Simulation summary

When trigonal Fe3 La1 O9 Sr2 [P-3m1] is calculated with HSE12s, the magnetization M is 0.87 μB per atom.
We ran AM05 on trigonal Co2 Ni3 Pt1 [P3m1] (-3.6% biaxial strain in (0001), no Poisson relaxation) and found that its magnetization M is 0.89 μB per atom.
We ran TM on orthorhombic Ga1 Mn5 [Cmmm] and found that its magnetization M is 0.60 μB per atom.
When Mn2IrRh2PtAl2 [P-4m2] is calculated with WC, the magnetization M is 1.11 μB per atom.
We ran PBEsol on rhombohedral Cr1 F6 Ni1 [R-3] (-3% biaxial strain in (0001), no Poisson relaxation) and found that its magnetization M is 0.00 μB per atom.
We ran rev-vdW-DF2 on 1T-CrTe2 [P-3m1] (on the lattice of NbTe2) and found that its magnetization M is 0.80 μB per atom. Experimentally, unstrained CrTe2 (P-3m1) has a saturation moment per atom of 0.5667 μB.
We ran PBEsol on cubic Cu3 Ti1 [Pm-3m] (using the TiPd3 cell parameters) and found that its magnetization M is 0.33 μB per atom.
We ran vdW-DF2 on tetragonal Cr1 O2 Sr1 [P4/mmm] and found that its magnetization M is 0.00 μB per atom.